DFT results

chalcopyrite AgInSe2 (space group I-42d) was studied in DD-r2SCANH with spin-orbit coupling, where its calculated electronic band gap equals 0.99 eV. Experimentally, it has a band gap of 1.2 eV (powder, optical band gap).
BaBi2O4 (space group #12) was studied in DD-RSH-CAM with spin-orbit coupling, where its calculated electronic band gap equals 5.25 eV.
Within HSE06+D3, SbAsSe3 (space group P21/c) is found to have a calculated electronic band gap of 1.34 eV.
Within HSE06 hybrid DFT, alpha-Ga2O3 (space group R-3c) is found to have a calculated electronic band gap of 4.62 eV. As measured, it has a band gap of 5.1 eV (α, corundum).
Within DD-RSH-CAM with spin-orbit coupling, NaAg2SbS4 (space group P3221) is found to have a calculated electronic band gap of 2.39 eV.
Within HSE06 hybrid DFT, SnWO4 (space group Pnna) is found to have a calculated electronic band gap of 1.92 eV. When it is measured, the band gap is 1.7 eV (α, approximate).
Within DD-RSH-CAM with spin-orbit coupling, barium zincate (space group #152) is found to have a calculated electronic band gap of 5.47 eV.
Within HSE06 hybrid DFT, Ag16ScIn7B8S32 (space group #82) is found to have a calculated electronic band gap of 2.26 eV.
Within HSE06 hybrid DFT, ordered ZnSnSb0.5P1.5 (space group #5) is found to have a calculated electronic band gap of 1.05 eV.
Cu3TaSe3S (space group #160) was studied in DD-RSH-CAM with spin-orbit coupling, where its calculated electronic band gap equals 2.93 eV.
YCuW2O8 (space group #13) was studied in HSE06 hybrid DFT, where its calculated electronic band gap equals 2.45 eV.
Cd4SiS6 (space group #9) was studied in HSE06 hybrid DFT, where its calculated electronic band gap equals 2.55 eV. In experiments on it, the band gap is 2.75 eV (monoclinic).
Within HSE06 hybrid DFT, Hf2InN (space group #194) is found to have a calculated electronic band gap of 0.00 eV.
Within HSE06 hybrid DFT, silicon monoselenide (space group #62) is found to have a calculated electronic band gap of 0.41 eV.
Rb2Sn2O3 (space group #166) was studied in r2SCAN+rVV10, where its calculated electronic band gap equals 1.23 eV.
Within HSE06 hybrid DFT, ordered BeSnSb0.5P1.5 (space group #5) is found to have a calculated electronic band gap of 0.98 eV.
ScAsO3 (space group #62) was studied in HSE06 hybrid DFT, where its calculated electronic band gap equals 3.25 eV.
V25O32 (space group #1) was studied in r2SCAN+U, where its calculated electronic band gap equals 0.25 eV.
Within G0W0 with spin-orbit coupling, ZnSe (space group P63mc) is found to have a calculated electronic band gap of 2.65 eV. Measurements on ZnSe (sphalerite, F-43m) find a band gap of 2.58 eV (at Γ).
ordered Mg0.25Cd0.75Se (space group #215) was studied in HSE06 hybrid DFT, where its calculated electronic band gap equals 2.04 eV.
GeAs2Se4 (space group #166) was studied in vdW-DF-cx, where its calculated electronic band gap equals 0.24 eV.
Zn4HfTi5O16 (space group Cm) was studied in r2SCANh, where its calculated electronic band gap equals 3.69 eV.
Within HSE06 hybrid DFT, CuNb3O8 (space group #12) is found to have a calculated electronic band gap of 1.76 eV. As measured, CuNb3O8 (P21/c) has a band gap of 1.3 eV (300 K).
BiSbTe3 (space group #160) was studied in HSE06 hybrid DFT (remark: without spin-orbit coupling), where its calculated electronic band gap equals 0.43 eV.
Within HSE06 hybrid DFT, Y15AlGe16O56 (space group #8) is found to have a calculated electronic band gap of 5.11 eV.
Within evGW0, Sr3MgGeN4 (space group #52) is found to have a calculated electronic band gap of 2.96 eV.
Mg2CdZnSe4 (space group I-42m) was studied in r2SCAN+rVV10, where its calculated electronic band gap equals 2.23 eV.
Within G0W0 with spin-orbit coupling, HgCd2Te2Se (space group Cmc21) is found to have a calculated electronic band gap of 0.85 eV.
Within HSE06 hybrid DFT, La24HfTi11O60 (space group #6) is found to have a calculated electronic band gap of 5.14 eV.
Within HSE06 hybrid DFT, Au3In20VSe32 (space group #8) is found to have a calculated electronic band gap of 0.00 eV.
Within r2SCAN0, Sr7CrSn8F48 (space group #139) is found to have a calculated electronic band gap of 4.78 eV.
Li24Nb7VO32 (space group R3m) was studied in HSE06 hybrid DFT, where its calculated electronic band gap equals 4.51 eV.